- TlCu₂Se₂S (Cmc2₁): r2SCAN bulk elastic modulus 65 GPa
- BaCaSn (001) surface (Pnma): r2SCAN+rVV10 γ_surf 0.70 J/m2
- cubic ZrOS, start: HSE06: G₀W₀@HSE06 minimum direct G0W0 band gap (HSE06 starting point) 4.75 eV, E_g^dir − E_g (HSE06+G0W0) 0.70 eV
- Pd3Cu5 (Im-3m): r2SCAN G-modulus 51 GPa, modulus of elasticity 139 GPa
- Mg2NCl (R-3m), (0001) surface: r2SCAN (remark: may be polar) γ_surf 1.61 J/m2
- BaS₄O₁₃ (C2/c): r2SCAN E_form -1.61 eV per atom
- La₂Zr₂O₇ (Cmc2₁): G₀W₀@r2SCAN (with r2SCAN's spin-orbit coupling added) calculated E_g^dir (G0W0+SOC) 6.09 eV, lowest direct bandgap relative to the fundamental bandgap (one-shot GW with spin-orbit interaction) 0.00 eV
- GdZrF₇ (P2₁): r2SCAN+rVV10 V/N 15.5 Å³ per atom
- BaMgSi (P4/nmm): r2SCAN, at 300 K with vibrations phonon-corrected volume V at 300 K from the r2SCAN meta-GGA 28.82 Å³ per atom [experimental value: volume 27.88 Å³/atom (diffraction)]
- MnCo5Ga6 (Immm): r2SCAN maximum magnetic moment on an individual atom 3.36 μ_B, μ_0M 0.00 T, magnitude of the spin polarization at the Fermi level 0.00 %, E(lowest non-FM order) − E(FM) -17 meV per magnetic atom
- Ba3Ni7C2 (R-3m): r2SCAN net spin moment 0.00 μB/atom
- Li₂AuBi (F4̄3m): r2SCAN+rVV10 density ρ 9.25 g/cm^3, decomposition energy ΔE_d (compound minus competing phases) 24 meV/atom, E_coh per atom 2.85 eV per atom, DOS at E_F 0.10 per eV per atom